HfRh5 (Cmmm) (+1% biaxial strain in the (001) plane, other dimensions held) was studied in DFT-r2SCAN, where its near-Fermi-level density of states (DOS, window half-width ≈ 0.2 eV) equals 1.118 states/eV per atom, its strain energy per atom equals 5.014 meV per atom and its average in-plane normal stress (+ tensile, − compressive) equals 5.259 GPa.

Within SOGGA11-X, Cs2IrLiO6 (Fm-3m) is found to have a theoretical direct gap Eg,dir of 3.167 eV.

Within DFT-HSE06, Na2GeSSe2 (Cmc21) is found to have a theoretical direct gap Eg,dir of 3.013 eV and a median energy of optical transitions of 6.884 eV.

L10 CoNi (P4/mmm) (initial symmetry P4/mmm) was studied in RPA@PBEsol (remark: doubtful: it includes the strain energy of another functional's geometry), where its formation energy equals 0.00 eV atom⁻¹.

LiPd3Sr3 (Cmcm) (+3.6% shear, axes [010] and [100]) was studied in DFT-r2SCAN, where its near-Fermi-level density of states (DOS, window half-width ≈ 0.4 eV) equals 0.405 states/eV per atom, its strain energy per atom equals 2.315 meV per atom and its σ_shear equals 0.813 GPa.

Within DFT-PBEsol, MgZr3Pt2 (P4/mmm) is found to have a K0 of 127 GPa.

Within PET-OMat-S (machine-learned potential), Cs4RbKSb2 (P-62m) is found to have a Voigt–Reuss–Hill shear modulus of 6.96 GPa, a Hill-averaged Young's modulus of 16.70 GPa, a second-order elastic constant C11 of 18.25 GPa, a second-order elastic constant C12 of 5.76 GPa, a second-order elastic constant C13 of 4.36 GPa and a second-order elastic constant C33 of 17.76 GPa.

Within DFT-r2SCAN, Cr3Sb2V3 (R32) (external pressure of 5 GPa) is found to have a theoretical band gap of 0.00 eV.

S6Ta3W (R3) was studied in PET-OMAD-S (machine-learned potential), where its second-order elastic constant C44 equals 134.3 GPa, its ν (Hill average) equals 0.271, its polycrystalline longitudinal sound velocity equals 5.373 km s⁻¹, its transverse wave speed cT in a polycrystalline solid equals 3.012 km s⁻¹ and its elastic-constant Debye temperature TD equals 388.2 K.

CoPdSi2 (P2_1) was studied in DFT-r2SCAN, where its formation energy equals -0.32 eV atom⁻¹.

A freestanding sheet of As2SSb2Te5 was studied in DFT-HSE06, where its electron affinity (EA) equals 4.02 eV.

As measured, Cl7FeTe (P1) at ambient pressure has a volume of 29.35 Å³/atom (diffraction). Cl7FeTe (P1) (external pressure of 2 GPa) was studied in PET-OMat-S+D3(BJ) (machine-learned potential), where its volume equals 25.0 Å³ per atom.

FeLiS2 (I-42d) was studied in PET-OMat-S (machine-learned potential), where its volume equals 18.6 Å³ per atom.

Within DFT-PBEsol, AlFe2Re (F-43m) (same cell size and shape as MnFe2Al) is found to have a theoretical band gap of 0.00 eV.

Within DFT-r2SCAN, Ni3PtV6 (Amm2) (external pressure of 8 GPa) is found to have a near-Fermi-level density of states (DOS, window half-width ≈ 0.2 eV) of 0.892 states/eV per atom.

Within HSE06+D3(BJ), BaBi4Br2O6 (I4/mmm) (remark: doubtful) is found to have a theoretical direct gap Eg,dir of 1.007 eV.

Lu2NbVO8 (C2) (at 1.5 GPa) was studied in DFT-PBEsol, where its median energy of optical transitions equals 7.015 eV.

In the lab, RuV (Pm-3m) shows a band gap of 0 eV (CsCl type, a metal, no gap). Within DFT-r2SCAN, CsCl-type RuV (starting prototype: CsCl) is found to have a theoretical band gap of 0.00 eV.

Within PET-OMat-S (machine-learned potential), Co9FePd2 (P3m1) (same cell size and shape as FeCo9Ni2) is found to have a second-order elastic constant C44 of 92.73 GPa, a ν (Hill average) of 0.232, a polycrystalline longitudinal sound velocity of 5.833 km s⁻¹, a transverse wave speed cT in a polycrystalline solid of 3.446 km s⁻¹ and an elastic-constant Debye temperature TD of 513.3 K.

AgAlMoPt (F-43m) was studied in DFT-PBEsol, where its theoretical band gap equals 0.00 eV.

In the lab, AuCsO (I4/mmm) shows a volume of 26.54 Å³/atom (diffraction). AuCsO (Cmcm) was studied in MACE-MPA-0 (machine-learned potential) (remark: doubtful: it relaxed to a cell whose proportions differ from the given one's by over 8%), where its volume equals 33.5 Å³ per atom.

C3H6N10O3 (P1) was studied in DD-r2SCANH, where its theoretical band gap equals 3.41 eV.

When unstrained C6H6 (Pbca) is measured, the volume is 10.30 Å³/atom (150 K, diffraction). Within HSE06+D3(BJ), orthorhombic benzene (C6H6) (+0.75% isotropic strain within the (010) plane) is found to have a volume of 9.6 Å³ per atom.

trigonal BaSi2 was studied in r2SCAN+D3(BJ), where its near-Fermi-level density of states (DOS, window half-width ≈ 0.2 eV) equals 0.277 states/eV per atom and its average vF equals 5.753 10⁵ m/s.